First-principles data

We ran DFT-PBEsol on the Ge2Te3 (11-20) surface [#166] (10.1 Å thick) and found that its workfunction is 4.89 eV.
When V3Ni2 [I4/mmm] is calculated with DFT-PBEsol, the density of states N(E) averaged over approximately EF ± 0.2 eV is 0.925 states/eV per atom, the C11 is 373.9 GPa, the C12 is 127.0 GPa, the C13 is 152.5 GPa, the C33 is 379.9 GPa and the C44 is 102.5 GPa.
We ran rev-vdW-DF2 on Sc6Si2GeBr6 [C2/m] and found that its mean atomic volume is 24.2 Å³ per atom.
We ran AM05+U on alpha-NiMoO4 and found that its maximum local spin moment is 1.737 μB. Measurements on it find an ordered moment of 1.62 μB (for Ni, 1.5 K, neutron powder diffraction).
We ran DFT-PBEsol on Li6NCl3 [#164] (remark: without LO-TO splitting) and found that its maximum zone-center phonon frequency (no LO-TO splitting) is 670 1/cm.
When Sr6Se2TeS3 [Cm] is calculated with PET-OMAD-S (machine-learned potential), the vt (polycrystal) is 2.576 km s⁻¹ and the ΘD (elastic) is 276.5 K.
When Fe4Si7Ge [#44] is calculated with optPBE-vdW (remark: doubtful: the gap is so narrow that the bands may be inverted), the electron effective mass is 1.10 m_0.
We ran DFT (LDA) on the N_S defect in MoSTe [#186] (substituted fraction x = 1/8) (remark: doubtful: the moment doesn't fit the electron count, so bands are partly filled on this k-mesh) and found that its total magnetic moment per cell is 0.556 μB and its maximum local spin moment is 0.058 μB.
We ran DFT (r2SCAN) on intermetallic Fe5Co3Pd2 [#123] (remark: without LO-TO splitting) and found that its maximum zone-center phonon frequency (no LO-TO splitting) is 299 1/cm.
When Rb2In2As2O [#12] is calculated with DFT-PBEsol (remark: without LO-TO splitting), the maximum zone-center phonon frequency (no LO-TO splitting) is 563 1/cm.
When a neutral Sc interstitial in Sc5Sb4Bi [Immm] (30-atom cell) is calculated with HISS, the density of states N(E) averaged over approximately EF ± 0.4 eV is 0.320 states/eV per atom.
We ran DFT-PBEsol on NbWMo2 [Immm] (remark: without LO-TO splitting) and found that its maximum zone-center phonon frequency (no LO-TO splitting) is 266 1/cm.
When Zr3NbTi2Ge4 (zirconium niobium titanium germanide) [#38] is calculated with DFT-PBEsol, the formation energy is -0.79 eV atom⁻¹.
When the Mo_Ti defect in intermetallic NiTi [#62] (substituted fraction x = 1/16) is calculated with DFT-PBEsol, the substitutional energy is 1.05 eV.
We ran PET-OMAD-S (machine-learned potential) on the V_Zr^0 defect in ZrTiSb2 (zirconium titanium antimonide) [#4] (vs. pure elements, 32 atoms/cell) and found that its formation energy E_f is 2.43 eV.
When a (100) film of YFe4Ge2 (about 7 Å thick, with Sn for the outermost Ge) is calculated with DFT-PBEsol, the magnetic moment per atom is 0.70 μB per atom.
We ran DFT-PBEsol on the N_i^0 defect in intermetallic Ir3Ni4 [#139] (supercell size: 35 atoms) and found that its density of states N(E) averaged over approximately EF ± 0.4 eV is 1.412 states/eV per atom.
We ran PBEsol+D3 on a (100) slab of Sr4PbSe5 (strontium lead selenide) [#87] (9.8 Å thick) (remark: doubtful: it includes the strain energy of another functional's geometry) and found that its surface formation energy is 0.72 J/m².
When the V_Ti^0 defect (site 3 of 4) in Ti3Te5 (titanium telluride) [#2] (supercell size: 32 atoms) is calculated with DFT-PBEsol, the density of states N(E) averaged over approximately EF ± 0.4 eV is 0.643 states/eV per atom.
We ran DFT-PBEsol on Ga2AlSb3 [Cmc21] and found that its theoretical energy gap is 0.37 eV.
We ran DFT (r2SCAN) on the Ni_Sb defect (5-fold site) in stibnite Sb2S3 (substituted fraction x = 1/16) (remark: doubtful: it includes the strain energy of another functional's geometry) and found that its substitutional energy is 0.78 eV.
We ran DFT (r2SCAN) on the Mn_Ni defect in intermetallic Pd3Ni [#139] (substituted fraction x = 1/8) and found that its density of states N(E) averaged over approximately EF ± 0.4 eV is 1.136 states/eV per atom, its DOS spin polarization near EF is -52.50 %, its total magnetic moment per cell is 17.75 μB and its maximum local spin moment is 4.185 μB.
When the Ge_Ga defect (6-fold site) in InGa3Al2Sb6 (indium gallium aluminum antimonide) [#3] (substituted fraction x = 1/12) is calculated with EV93, the density of states N(E) averaged over approximately EF ± 0.4 eV is 0.377 states/eV per atom.
We ran DFT-PBEsol on intermetallic CoNiPt2 [#2] and found that its density ρ is 16.31 g/cm³, its average nearest-neighbour interatomic distance is 2.544 Å, its lattice parameter a is 4.608 Å, its lattice parameter b is 5.220 Å, its c lattice constant is 5.230 Å and its average distance between Ni and its 12 nearest neighbours is 2.627 Å.